Simulation summary

Task: estimate the PBEsol result for the (11-20) surface of CdSiCTe (P3m1) (5.8 Å film).
Answer: electron affinity 4.52 eV

Task: estimate the PBEsol result for monoclinic Al2InScO6 (Cm).
Answer: CBM effective mass 0.38 m₀

Q: What does MACE-MPA-0 (machine-learned potential) give for cubic GaPtFeMn (F-43m)?
A: The arithmetic mean of the Voigt and Reuss shear moduli is 54.78 GPa, the Hill-averaged Young's modulus is 148.0 GPa, the c11 is 191.3 GPa, the c12 is 152.4 GPa, the c44 is 106.2 GPa and the Poisson's ratio (Voigt–Reuss–Hill average) is 0.351.

As measured, PtMnSb (F-43m) has a volume of 19.81 Å³/atom (diffraction).
Q: What does CHGNet 0.3.0 (machine-learned potential) give for C1b PtMnSb?
A: The average volume per atom is 20.4 A^3/atom.